DFT results

According to HSE06, TaRu2P2 [P-3m1] has a density of states N(E) averaged over approximately E_F ± 0.2 eV of 0.443 states/eV per atom.
According to LDA, Lu3O4I [P4/mmm] has a hole effective mass (harmonic mean over directions) of 1.160 m₀.
At the r²SCAN level, TiFeCoSi [P4222] shows a total magnetic moment per atom of 0.25 μB/atom. Experiment gives TiFeCoSi (F-43m) a saturation moment per atom of 0.3108 μB (magnetometry).
According to LDA, LiAgIn2Se4 [I-4] has a calculated minimum direct band gap of 0.708 eV.
At the r²SCAN+D3(BJ) level, A7 P ((0001)-plane biaxial strain: -3%) shows a density of states N(E) averaged over approximately E_F ± 0.2 eV of 0.178 states/eV per atom, a ⟨v_F⟩ of 7.714 10⁵ m/s, a ΔE vs. the undeformed cell of 21.63 meV/atom and an avg. in-plane stress (+ = tension) of -7.527 GPa.
According to r²SCAN, LaAu6Si2 [P4/mmm] ((001)-plane biaxial strain: -1.6%) has a (001) out-of-plane strain of 2.697 %.
According to PBEsol, LiAuAl2Se4 [I-42m] has a lowest Γ-point phonon frequency excluding acoustic modes (imaginary reported as negative) of 22.59 cm^-1.
According to PBEsol, Ca2MgHgSb4 [I-4m2] has a formation energy from the elements of -0.59 eV atom⁻¹.
At the r²SCAN level, SrRu2O6 [P-31m] shows a formation energy from the elements of -1.62 eV atom⁻¹.
According to r²SCAN, Na2Ba2UO2S4 [P-1] ((001)-plane biaxial strain: +1.5%) has a cell volume per atom of 23.8 A^3/atom. In experiments on unstrained Na2Ba2UO2S4 (P-1), the volume is 22.92 Å³/atom (100 K, diffraction).
According to LDA, RhCu7 [Fm-3m] ((001)-plane biaxial strain: -2%) has a cell volume per atom of 11.1 A^3/atom.
At the PET-OMat-S (machine-learned potential) level, SiGe7 [P-4m2] shows an elastic stiffness constant C44 of 55.53 GPa, a Poisson's ratio (Voigt–Reuss–Hill average) of 0.195, an estimated Vickers hardness (empirical correlation) of 6.780 GPa, a longitudinal acoustic velocity (polycrystalline average) of 4.992 km/s, a S-wave velocity of the polycrystalline material of 3.073 km/s and a θ_D from elastic constants of 352.8 K.
According to r²SCAN, K2LiBi [Cmcm] has a G_Hill of 8.44 GPa, a Young's modulus (Voigt–Reuss–Hill average) of 21.15 GPa, a Poisson's ratio (Voigt–Reuss–Hill average) of 0.253, a longitudinal acoustic velocity (polycrystalline average) of 2.793 km/s and a S-wave velocity of the polycrystalline material of 1.607 km/s.
According to PBEsol, Cd2NiO3 [P-3m1] has a formation energy from the elements of -0.87 eV atom⁻¹.
At the r²SCAN level, Sc2CoIn [P4/mmm] shows a density of states N(E) averaged over approximately E_F ± 0.2 eV of 0.427 states/eV per atom, a ⟨v_F⟩ of 4.690 10⁵ m/s, a spin polarization near the Fermi level of -2.35 %, a maximum spin magnetic moment on a single atom of 1.550 Bohr magnetons and an orbital magnetic moment μ_L of the most magnetic species of 0.046 Bohr magnetons.
According to PBEsol, BaSrGeS4 [P21/m] (ε_[100] = -1.6%, uniaxial) has a hole effective mass (harmonic mean over directions) of 0.569 m₀, a ΔE vs. the undeformed cell of 0.918 meV/atom and an axial stress under uniaxial loading (tensile positive) of -0.588 GPa.